Computed values

We ran PBE0@PBE on the (010) surface of Al3P2As [Imm2] (5.9 Å film) and found that its CBM depth below vacuum is 4.71 eV.
When hcp Ag [P6₃/mmc] is calculated with GGA-PBEsol, the average volume per atom is 16.7 Å3/atom. As measured, it has a volume of 17.81 Å³/atom (diffraction).
When the (110) surface of AuAlGa [F-43m] (10.6 Å film) is calculated with PET-MAD-S 1.6 (machine-learned potential), the surface energy is 1.09 J m-2.
We ran MACE-MPA-0+D3(BJ) (machine-learned potential) on a Zn-for-Ga substitution (site 4 of 4) in Ga4 S1 Te3 [P1] (1 out of 16) and found that its substitution energy E_sub is 0.42 eV.
We ran GGA-PBE on Al1 Ga2 N3 [P3m1] and found that its calculated direct gap E_g,dir is 2.167 eV. As measured, Al1 Ga2 N3 (alloy, P63mc) has a band gap of 4.09 eV (film, photoluminescence peak).
We ran GGA-PBE on a Sb-for-Si substitution in B20 RuSi (1 out of 16) and found that its calculated energy gap between occupied and unoccupied states is 0.000 eV.
We ran rev-vdW-DF2 on Ge1 S1 Sb2 Te3 [R3m] and found that its a-axis lattice constant is 4.190 angstrom and its c-axis lattice parameter is 39.85 angstrom.
We ran MACE-MPA-0 (machine-learned potential) on Hf1 O8 Si1 Sn2 [Pmmm] and found that its average volume per atom is 11.6 Å3/atom.
When Al1 In1 N4 Sc1 Y1 [Cm] is calculated with GGA-PBE, the a-axis lattice constant is 12.53 angstrom, the unit-cell parameter b is 3.507 angstrom, the c-axis lattice parameter is 6.098 angstrom, the density is 4.663 g/cm³, the average distance from each atom to its closest neighbor is 2.029 angstrom and the conventional-cell β is 118.1 deg.
We ran GGA-PBEsol on a Sn-for-In substitution in Al1 Ga1 In1 O6 Y1 [R3] (1 out of 4) and found that its largest on-site spin moment is 0.144 μB.
When monoclinic HfO₂(010) (10.4 Å slab) is calculated with LDA (remark: doubtful: it includes the strain energy of another functional's geometry), the surface energy is 2.88 J m-2.
We ran r²SCAN on SrAu5 [P6/mmm] and found that its a-axis lattice constant is 5.641 angstrom and its c-axis lattice parameter is 4.635 angstrom. Experiment gives SrAu5 (P6/mmm) a = 5.627, c = 4.616 Å (diffraction).
We ran GGA-PBEsol on a neutral O vacancy in stishovite (SiO₂) [P4₂/mnm] (24-atom simulation cell) and found that its calculated width of the largest electronic gap close to E_F is 3.669 eV and its calculated energy gap between occupied and unoccupied states is 3.669 eV. In the lab, undoped SiO2 (P42/mnm) shows an optical gap of 8.75 eV (single crystal, 290 K, optical absorption threshold).
We ran GGA-PBEsol on rock-salt RbH and found that its average volume per atom is 26.0 Å3/atom. In the lab, RbH (Fm-3m) shows a volume of 27.35 Å³/atom (298 K, diffraction).
We ran GGA-PBEsol on Cd1 O6 V2(010) [C2/m] (7.2 Å slab) and found that its surface energy is 0.51 J m-2.
We ran GGA-PBE on W4Al4Bi3Sb [Imm2] and found that its average volume per atom is 18.5 Å3/atom.
When an isolated sheet of S4 Se2 Sn2 Ti1 [Cm] (1 monolayer) is calculated with LDA, the cleaving energy is 0.23 J m-2.
We ran GGA-PBE on Ba1 I4 O2 Sr3 [Cm] and found that its Sr–neighbour distance averaged over the 2 closest atoms is 2.392 angstrom and its Ba–neighbour distance averaged over the 2 closest atoms is 2.568 angstrom.
We ran PBEsol+D3 on Al1 Ga1 In1 Sb3(100) [Imm2] (4.4 Å slab) and found that its calculated band gap is 1.02 eV.
We ran r²SCAN on Al3 As2 Ga1 Sb2 [Cmm2] and found that its orientationally averaged effective hole mass (harmonic average) is 0.200 m₀ and its ΔE_mix vs. P4̄3m Al₃GaSb₄ and P4̄3m Al₃GaAs₄ is 36.30 meV atom⁻¹.
We ran GGA-PBEsol on B1 Co3 Ni1 Y1 [P6/mmm] and found that its near-Fermi-level density of states (DOS, window half-width ≈ 0.4 eV) is 1.241 states/eV per atom and its ΔE_mix vs. P6/mmm YNi₄B and P6/mmm YCo₄B is 9.743 meV atom⁻¹.
We ran GGA-PBEsol on FeSi-type MnSi(001) (6.8 Å slab) (remark: doubtful: it includes the strain energy of another functional's geometry) and found that its surface energy is 2.55 J m-2.
We ran r2SCAN+rVV10 on ZrTi3S5O3 [Amm2] (remark: doubtful: it includes the strain energy of another functional's geometry) and found that its formation energy is -2.10 eV/atom.
We ran AM05 on a S-for-N substitution in beta-GaN (1 out of 16) and found that its calculated width of the largest electronic gap close to E_F is 1.226 eV and its calculated energy gap between occupied and unoccupied states is 0.000 eV. Experiment gives undoped GaN (zinc-blende, F-43m) a band gap of 3.27 eV (approximate value).